First-principles data

We ran r2SCAN0 on monoclinic Hf1 O3 Rb2 (space group P2<sub>1</sub>, No. 4) (remark: without LO-TO splitting) and found that its top optical phonon is 818 cm⁻¹. When rhombohedral Pd1 S2 (space group R-3m, No. 166) is calculated with HSE06+D3 (remark: without LO-TO splitting), the top optical phonon is 370 cm⁻¹. In experiments on Pd1 S2 (Pbca), the highest zone-centre phonon is 482 cm⁻¹ (film, 10 nm, polarized Raman). We ran r2SCAN0 on orthorhombic O23 Tm10 Zr4 (space group Amm2, No. 38) (remark: without LO-TO splitting) and found that its top optical phonon is 743 cm⁻¹. We ran r2SCAN+U on monoclinic Cu3 Li2 Na3 O12 Ti4 (space group C2/m, No. 12) (remark: without LO-TO splitting) and found that its top optical phonon is 746 cm⁻¹. When orthorhombic Au2 Lu1 S2 Sc1 Se2 (space group Pmc2<sub>1</sub>, No. 26) is calculated with r2SCANh (remark: without LO-TO splitting), the top optical phonon is 362 cm⁻¹. When rhombohedral Fe1 O3 Sm1 (space group R3c, No. 161) is calculated with r2SCAN+U (remark: without LO-TO splitting), the top optical phonon is 689 cm⁻¹. As measured, Fe1 O3 Sm1 (Pnma) has a highest zone-centre phonon of 640.5 cm⁻¹ (powder, 80 K, Raman). We ran r²SCAN on rhombohedral perovskite HgTiO<sub>3</sub> (space group R3c, No. 161) (remark: without LO-TO splitting) and found that its top optical phonon is 769 cm⁻¹. We ran r2SCANh on ZnBe4(CN2)5 (space group I-4) (remark: without LO-TO splitting) and found that its top optical phonon is 2176 cm⁻¹. We ran r²SCAN on Al2TiO5 (space group Pnnm) (remark: without LO-TO splitting) and found that its top optical phonon is 1013 cm⁻¹. When Rb4NaLu3Ta2O12 (space group P2) is calculated with r2SCANh (remark: without LO-TO splitting), the top optical phonon is 716 cm⁻¹. When SnBrF (space group P212121) is calculated with r²SCAN (remark: without LO-TO splitting), the top optical phonon is 347 cm⁻¹. We ran HSE06 on pyrochlore In<sub>2</sub>Ge<sub>2</sub>O<sub>7</sub> (remark: without LO-TO splitting) and found that its top optical phonon is 829 cm⁻¹. We ran r²SCAN on triclinic Ba1 Hf1 K3 Nb6 O21 Rb3 (space group P1, No. 1) (remark: without LO-TO splitting) and found that its top optical phonon is 850 cm⁻¹. We ran PBE0 on orthorhombic Hf1 Lu4 O8 (space group Cmc2<sub>1</sub>, No. 36) (remark: without LO-TO splitting) and found that its top optical phonon is 669 cm⁻¹. When MnV2O6 (space group Pbcn) is calculated with r2SCAN+U (remark: without LO-TO splitting), the top optical phonon is 874 cm⁻¹. When monoclinic Ga1 Li1 O6 Si1 Ti1 (space group Cm, No. 8) is calculated with PBEsol (remark: without LO-TO splitting), the top optical phonon is 827 cm⁻¹.